DFT results

1. cubic W3Ru (space group Pm-3n): DFT (PBEsol) volume 15.3 Å³ per atom
2. GeAsSe (space group Pnna), +3% biaxial strain in the (001) plane: rVV10 volume 27.3 Å³ per atom [measured: unstrained GeAsSe (Pnna): volume 24.94 Å³/atom (diffraction)]
3. tetragonal ordered NiAl0.5Ga0.5 (space group P4/mmm): r2SCAN+rVV10 volume 11.7 Å³ per atom
4. tetragonal AgCd2AlTe4 (space group I-42m), under biaxial strain of -1.5% in the (001) plane: r2SCAN+D3(BJ)-ATM volume 32.2 Å³ per atom
5. K4Se3S (space group P3m1): PBE0 volume 33.8 Å³ per atom
6. InGa3Te3Se (space group P3m1), -0.75% biaxial strain in the (0001) plane: r2SCAN+D3(BJ) volume 30.0 Å³ per atom
7. orthorhombic MgZn4Se4Te (space group Imm2): DFT (PBEsol) volume 24.2 Å³ per atom
8. monoclinic InGaScAsS3 (space group Cm): r2SCAN meta-GGA volume 26.5 Å³ per atom
9. Al4GaN5 (space group Immm), -2.4% biaxial strain in the (001) plane: PET-OMAD-S+D3(BJ) (machine-learned potential) volume 8.0 Å³ per atom
10. LaNiRuSn2 (space group I-4m2): HSE12s volume 21.3 Å³ per atom
11. low quartz (SiO2): PET-OMat-S (machine-learned potential) volume 13.3 Å³ per atom [measured: volume 12.54 Å³/atom (diffraction)]
12. tetragonal Mo4WRu (space group P4/mmm): r2SCAN meta-GGA volume 15.4 Å³ per atom
13. monoclinic Pt2Cu3 (space group C2/m): r2SCAN+rVV10 volume 13.0 Å³ per atom
14. hexagonal RbScTe2 (space group P6_3/mmc): DFT-LDA volume 31.4 Å³ per atom
15. trigonal CdZnSeTe (space group P3m1): PBEsol0+SOC volume 27.8 Å³ per atom
16. hexagonal Ti4CuAl5 (space group P-6m2): r2SCAN meta-GGA volume 15.8 Å³ per atom
17. CeNi2B2C (space group I4/mmm): r2SCAN-L volume 11.2 Å³ per atom
18. monoclinic AgPbBrCl2 (space group Pm): PET-MAD-S 1.6 (machine-learned potential) volume 33.5 Å³ per atom
19. orthorhombic TaMoPtNi (space group Pmmm): DFT-LDA volume 14.1 Å³ per atom
20. orthorhombic InGa2P3 (space group Pmm2): PET-MAD-S 1.6 (machine-learned potential) volume 22.0 Å³ per atom
21. CsRb3Se2 (space group P-4m2): Hartree-Fock volume 50.6 Å³ per atom
22. zinc-blende BeTe: r2SCAN meta-GGA volume 22.6 Å³ per atom
23. rhombohedral YCd2SbO6 (space group R3): r2SCAN+D3(BJ) volume 13.0 Å³ per atom
24. monoclinic Ag3HfF7 (space group Cm): HSE06 hybrid DFT volume 15.9 Å³ per atom